First-principles data

PBEsol+SOC gives Al<sub>3</sub>FeMn<sub>2</sub> (P4/mmm) (biaxially strained by -2% in the (001) plane) a magnetization M of 0.00 μB per atom.

r2SCAN meta-GGA gives YGe<sub>3</sub> (Cmcm) an electronic density of states near the Fermi level (within about 0.2 eV) of 0.292 states/eV per atom, a G<sub>Hill</sub> of 59.37 GPa, a polycrystalline Young's modulus (Hill) of 143.0 GPa, an isotropic Poisson ratio (VRH) of 0.204, an isotropic aggregate V<sub>P</sub> of 5.092 km/s and an isotropic aggregate V<sub>S</sub> of 3.104 km/s.

DFT-LDA predicts that IrNi<sub>5</sub>Co (I4mm) has an electronic density of states near the Fermi level (within about 0.2 eV) of 1.600 states/eV per atom, an electron spin polarization in an energy window around E<sub>F</sub> of -55.05 % and a largest on-site spin moment of 1.667 μ_B.

OFR2 predicts that Ca3Re2O7 (I4/mmm) has an electronic density of states near the Fermi level (within about 0.4 eV) of 0.398 states/eV per atom.

EAM (force field) gives Co5Ni (Cmmm) a B<sub>0</sub> of 177 GPa.

r2SCAN meta-GGA predicts that lithium ytterbium oxide (R-3m) has an average volume per atom of 11.4 A^3/atom.

rev-vdW-DF2 predicts that HfSn4Se10 (P-3m1) (+1.5% biaxial strain in the (0001) plane) has an elastic strain energy of 3.986 meV atom⁻¹ and a direction-averaged in-plane stress σ<sub>ip</sub> (positive for tension) of 1.609 GPa.

r2SCAN meta-GGA gives Bi<sub>3</sub>Sn<sub>2</sub>Au<sub>6</sub>Sb (Amm2) (-0.8% uniaxial strain parallel to [001]) an electronic density of states near the Fermi level (within about 0.4 eV) of 0.423 states/eV per atom, an elastic strain energy of 0.698 meV atom⁻¹ and a uniaxial stress (tension positive) of -1.065 GPa.

HSE06 hybrid DFT gives Y<sub>3</sub>P<sub>2</sub>Bi (P-3m1) (P = 2 GPa) an electronic density of states near the Fermi level (within about 0.4 eV) of 0.172 states/eV per atom.

HSE06 hybrid DFT gives Zn<sub>4</sub>Pd<sub>7</sub>NiHf<sub>4</sub> (P-43m) (lattice fixed to that of Hf<sub>4</sub>NiPd<sub>7</sub>Sn<sub>4</sub>) an electronic density of states near the Fermi level (within about 0.4 eV) of 0.477 states/eV per atom.

r2SCAN meta-GGA gives L12 Ir<sub>3</sub>Zr (Pm-3m) (P = 2 GPa) an elastic constant C<sub>44</sub> of 219.1 GPa, an isotropic Poisson ratio (VRH) of 0.262, an isotropic aggregate V<sub>P</sub> of 5.391 km/s, an isotropic aggregate V<sub>S</sub> of 3.060 km/s and a Debye temperature derived from elastic moduli of 407.4 K.

DFT (PBEsol) predicts that InAu<sub>2</sub>O<sub>4</sub> (I4<sub>1</sub>/a) has an average volume per atom of 12.3 A^3/atom.

rVV10 predicts that C<sub>10</sub>H<sub>10</sub>F<sub>6</sub>IN<sub>2</sub>P (C2/m) (biaxially strained by -1% in the (100) plane) has an elastic strain energy of 0.104 meV atom⁻¹ and a direction-averaged in-plane stress σ<sub>ip</sub> (positive for tension) of -0.144 GPa.

Experimentally, unstrained MnSe2 (pyrite, Pa-3) has an ordered moment of 5 μB (for Mn). DFT-LDA predicts that manganese diselenide (R-3m) (lattice fixed to that of MnS<sub>2</sub>) has an electronic density of states near the Fermi level (within about 0.2 eV) of 0.653 states/eV per atom, an electron spin polarization in an energy window around E<sub>F</sub> of -33.86 % and a largest on-site spin moment of 2.368 μ_B.

SevenNet-l3i5 (machine-learned potential) gives Ni<sub>4</sub>Y<sub>2</sub>MgSi<sub>3</sub> (P-4m2) (biaxially strained by +1.5% in the (110) plane) an average volume per atom of 15.8 A^3/atom.

HSE06 hybrid DFT predicts that ScAuNiGa (P63mc) has a theoretical E<sub>gap</sub> of 0.00 eV.

DFT (PBEsol) predicts that ordered TaMn<sub>2</sub>Ge<sub>0.5</sub>Si<sub>0.5</sub> (P4/mmm) has a density ρ of 11.20 g/cm³, an average nearest-neighbor distance of 2.521 Å, a lattice parameter a of 4.240 Å, a lattice constant c of 5.628 Å and a Ta-site bond length averaged over the 14 nearest neighbours of 2.741 Å.

r2SCAN meta-GGA gives PbSnRu (Ima2) an electronic density of states near the Fermi level (within about 0.2 eV) of 0.709 states/eV per atom.

In the lab, unstrained SiO2 (phase not stated) shows a band gap of 9.2 eV. HSE06 hybrid DFT predicts that keatite (SiO2) (P43212) (+1.2% shear strain between [001] and [110]) has a theoretical E<sub>gap</sub> of 7.49 eV.

r2SCAN meta-GGA predicts that Na6CdSn2 (C2/m) has an average volume per atom of 28.9 A^3/atom.

M06-SX gives Co2PtNiN (P4/mmm) (at 10 GPa) a magnetization M of 0.92 μB per atom.

DFT (PBEsol) gives manganese tetraboride (Immm) ((100) plane strained biaxially by +2.4%, remaining dimensions unchanged) an electronic density of states near the Fermi level (within about 0.2 eV) of 0.167 states/eV per atom, an electron spin polarization in an energy window around E<sub>F</sub> of -7.51 %, a largest on-site spin moment of 0.544 μ_B, an elastic strain energy of 20.34 meV atom⁻¹ and a direction-averaged in-plane stress σ<sub>ip</sub> (positive for tension) of 17.97 GPa.

HSE06 hybrid DFT predicts that NbLuSe<sub>4</sub> (C2/c) (biaxially strained by +1% in the (001) plane) has a theoretical E<sub>gap</sub> of 0.35 eV.

DFT (PBEsol) predicts that Ba6NiZn (P-31c) has an average volume per atom of 47.5 A^3/atom.

optB86b-vdW+U gives Mn<sub>2</sub>GeCl<sub>6</sub> (C2/m) (spin-parallel state) a largest on-site spin moment of 4.646 μ_B.

HSE06 hybrid DFT predicts that ordered In<sub>0.75</sub>Al<sub>0.25</sub>P<sub>0.5</sub>Sb<sub>0.5</sub> (P3m1) (lattice fixed to that of In<sub>3</sub>AlAs<sub>2</sub>Sb<sub>2</sub>) has a theoretical E<sub>gap</sub> of 0.00 eV.

DFT-LDA gives RuNbLiGe (F-43m) (lattice fixed to that of LiNbRuSi) an isotropic Poisson ratio (VRH) of 0.312, an isotropic aggregate V<sub>P</sub> of 6.321 km/s, an isotropic aggregate V<sub>S</sub> of 3.303 km/s and a Debye temperature derived from elastic moduli of 466.3 K.

As measured, Ni (Fm-3m) has a C11 of 250.8 GPa (fcc, single crystal, 300 K, adiabatic), a C12 of 153 GPa (298 K), a C44 of 124.2 GPa (fcc), a Poisson's ratio of 0.306 (hard temper), a longitudinal speed of sound of 6.04 km/s (polycrystal, 295 K) and a transverse speed of sound of 2.96 km/s (293 K, isotropic solid). DFT-LDA gives γ-nickel an elastic constant C<sub>11</sub> of 356.4 GPa, an elastic constant C<sub>12</sub> of 211.5 GPa, an elastic constant C<sub>44</sub> of 158.2 GPa, an isotropic Poisson ratio (VRH) of 0.306, an isotropic aggregate V<sub>P</sub> of 6.543 km/s and an isotropic aggregate V<sub>S</sub> of 3.458 km/s.

Experimentally, Cr2N (P-31m) has a formation enthalpy of -125.52 kJ/mol (298 K). PET-OMat-S (machine-learned potential) predicts that Cr2N (Pbcn) has an E<sub>f</sub> of -0.44 eV/atom.

DFT (PBEsol) gives AuHf<sub>3</sub>N (Pm-3m) (biaxially strained by -1% in the (110) plane) an electronic density of states near the Fermi level (within about 0.2 eV) of 0.532 states/eV per atom, an elastic strain energy of 3.334 meV atom⁻¹ and a direction-averaged in-plane stress σ<sub>ip</sub> (positive for tension) of -3.326 GPa.

GAM predicts that ZrFeCo4 (F-43m) (-3.6% biaxial strain in the (001) plane) has a magnetization M of 1.37 μB per atom.

Stillinger-Weber (force field) gives Zn<sub>4</sub>Hg<sub>3</sub>Te<sub>7</sub> (R3m) (ordered, space group R3m, 43% unlike pairs) a lowest optical phonon frequency at Γ (imaginary shown as negative) of 18.05 1/cm.